Simulation summary

According to r2SCAN meta-GGA, a neutral Bi antisite on the Y site in orthorhombic Y2BiSbO8 (Cmmm) (24-atom cell) has a calculated maximum bandgap in the neighbourhood of the Fermi energy of 1.647 eV and a calculated gap between the highest occupied and lowest unoccupied levels of 0.321 eV.
At the r2SCAN meta-GGA level, rhombohedral MgSc2GeO6 (R3) shows a calculated maximum bandgap in the neighbourhood of the Fermi energy of 5.102 eV and a calculated gap between the highest occupied and lowest unoccupied levels of 5.102 eV.
At the HSE06 hybrid DFT level, a neutral Sr vacancy (site 2 of 2) in Sr3MnN3 (Cmcm) (28-atom cell) shows a calculated maximum bandgap in the neighbourhood of the Fermi energy of 0.292 eV, a calculated gap between the highest occupied and lowest unoccupied levels of 0.193 eV, a total magnetic moment per cell of 0.000 Bohr magnetons and a max. atomic spin moment ms of 1.831 Bohr magnetons.
At the HSE06 hybrid DFT level, As substituting for Se in Sr5Se4Te (I4/m) (1 in 16) shows a calculated maximum bandgap in the neighbourhood of the Fermi energy of 1.431 eV, a calculated gap between the highest occupied and lowest unoccupied levels of 1.022 eV and a total magnetic moment per cell of 1 Bohr magnetons.
At the HSE06 hybrid DFT level, orthorhombic BaPbHf2O6 (Amm2) shows a calculated maximum bandgap in the neighbourhood of the Fermi energy of 5.074 eV and a calculated gap between the highest occupied and lowest unoccupied levels of 5.074 eV.
According to B1WC, Te incorporated on the S sublattice (site 1 of 3) in wurtz-stannite Cu2ZnSiS4 (1 in 16) has a calculated maximum bandgap in the neighbourhood of the Fermi energy of 2.169 eV and a calculated gap between the highest occupied and lowest unoccupied levels of 2.169 eV. As measured, undoped Cu2ZnSiS4 (wurtz-stannite, Pmn21) has a band gap of 2.97 eV (300 K, indirect).
At the MGGAC level, tetragonal Fr2NbSeBr5 (I4mm) shows a calculated maximum bandgap in the neighbourhood of the Fermi energy of 1.781 eV and a calculated gap between the highest occupied and lowest unoccupied levels of 1.781 eV.
At the r2SCAN0 level, orthorhombic B4PAsSb2 (Pmm2) shows a calculated maximum bandgap in the neighbourhood of the Fermi energy of 1.664 eV and a calculated gap between the highest occupied and lowest unoccupied levels of 1.664 eV.
At the mBJ level, Ba incorporated on the Sr sublattice in orthorhombic SrTa2O6 (Pnma) (1 in 4) shows a calculated maximum bandgap in the neighbourhood of the Fermi energy of 4.470 eV and a calculated gap between the highest occupied and lowest unoccupied levels of 4.470 eV. Experiment gives undoped SrTa2O6 (orthorhombic, Pnma) a band gap of 4.4 eV.
According to B3LYP, a neutral Ga antisite on the Al site in tetragonal GaAl4Sb5 (I-4) (30-atom cell) has a calculated maximum bandgap in the neighbourhood of the Fermi energy of 2.022 eV and a calculated gap between the highest occupied and lowest unoccupied levels of 2.022 eV. Experiment gives Al0.8Ga0.2Sb (alloy, F-43m) a band gap of 1.49 eV (300 K, cast ingot, p-type 8.6e17 to 2.8e18 cm-3, optical).
According to DFT (PBEsol), cubic Fr2SiCl6 (Fm-3m) has a calculated maximum bandgap in the neighbourhood of the Fermi energy of 3.360 eV and a calculated gap between the highest occupied and lowest unoccupied levels of 3.360 eV.
According to HSE06 hybrid DFT, Rb2LaBiSe4 (P2/m) has a calculated maximum bandgap in the neighbourhood of the Fermi energy of 2.369 eV and a calculated gap between the highest occupied and lowest unoccupied levels of 2.369 eV.
At the HSE06 hybrid DFT level, Fe incorporated on the Zn sublattice (site 3 of 3) in monoclinic Zn5S2Se3 (Cm) (1 in 15) (remark: doubtful: the cell isn't fully relaxed) shows a calculated maximum bandgap in the neighbourhood of the Fermi energy of 2.468 eV, a calculated gap between the highest occupied and lowest unoccupied levels of 2.468 eV, a total magnetic moment per cell of 4 Bohr magnetons and a max. atomic spin moment ms of 3.552 Bohr magnetons. In experiments on ZnS0.4Se0.6 (alloy, F-43m), the band gap is 2.83 eV (film, optical transmittance).
At the r2SCAN meta-GGA level, monoclinic Ba3WO5Cl2 (P21/m) shows a calculated maximum bandgap in the neighbourhood of the Fermi energy of 4.062 eV and a calculated gap between the highest occupied and lowest unoccupied levels of 4.062 eV.
According to HSE06 hybrid DFT, Hg incorporated on the Ag sublattice in stannite Ag2CdGeSe4 (1 in 8) has a calculated maximum bandgap in the neighbourhood of the Fermi energy of 0.585 eV and a calculated gap between the highest occupied and lowest unoccupied levels of 0.000 eV.
At the HSE06 hybrid DFT level, Ti substituting for Sc in a sheet of ScPS4 (1 in 6) shows a calculated maximum bandgap in the neighbourhood of the Fermi energy of 2.469 eV, a calculated gap between the highest occupied and lowest unoccupied levels of 2.469 eV, a total magnetic moment per cell of 1 Bohr magnetons and a max. atomic spin moment ms of 0.863 Bohr magnetons.